DFT results

orthorhombic AlInPSb (space group No. 17) / optPBE-vdW / ΔEf -0.2 eV per atom
tetragonal intermetallic Pt4Cu3Sn (space group No. 139) / DFT-LDA / density of states within about 0.2 eV of the Fermi energy 0.340 states/eV per atom
monoclinic TiZrGeSi3 (space group No. 5), +2.4% uniaxial strain along [001] / PET-MAD-S 1.6 (machine-learned potential) / strain energy per atom 6.589 meV/atom / uniaxial tensile stress (negative in compression) 5.480 GPa
h-boron nitride (space group No. 194), +0.5% uniaxial strain along [1-100] / rev-vdW-DF2 / electron effective mass 0.52 m0
orthorhombic intermetallic Ni3Fe (space group No. 59), -2% biaxial strain in the (001) plane / EAM (force field) / volume per atom 11 Å3/atom [observed: unstrained Ni3Fe (Pm-3m): volume = 11.14 Å³/atom (diffraction)]
tetragonal VTaSi2As2 (space group No. 99), +1.2% biaxial strain in the (110) plane / HSE06 hybrid DFT / volume per atom 15 Å3/atom
orthorhombic Al2NP (space group No. 51) / r2SCAN+D3(BJ) / nearest-neighbor distance averaged over all atoms 1.963 Å / lattice parameter b 3.521 Å / cell parameter along the c axis 6.493 Å / avg. 1NN shell distance (Al site) 1.908 Å
orthorhombic MnBr2Cl (space group No. 40) / HSE06 hybrid DFT (remark: doubtful: it includes the strain energy of another functional's geometry) / ΔEf -0.9 eV per atom
orthorhombic Si2CN4 (space group No. 41) / DFT (PBEsol) / electron effective mass 1.01 m0
tetragonal Al4GaN2As3 (space group No. 119) / SCAN / calculated energy gap 0.0 eV
stannite Cu2ZnSiTe4 (space group I-42m), +2.4% biaxial strain in the (001) plane, other dimensions held / SevenNet-l3i5 (machine-learned potential) / strain energy per atom 9.854 meV/atom / avg. in-plane stress (+ = tension) 2.275 GPa
trigonal Si2Se3 (space group No. 162) / LAK / density of states within about 0.2 eV of the Fermi energy 0.344 states/eV per atom
orthorhombic intermetallic CoSn4 (space group No. 68) / SevenNet-l3i5 (machine-learned potential) / ΔEf -0.1 eV per atom
trigonal W4HfSi3C8 (space group No. 156) / r2SCAN meta-GGA / calculated energy gap 0.0 eV
monoclinic SnGe5SeTe5 (space group No. 8), +1.5% uniaxial strain along [001] / mBJ / electron effective mass 0.24 m0
tetragonal MgHg2STe2 (space group No. 119) / PET-MAD-S 1.6 (machine-learned potential) / ΔEf -0.5 eV per atom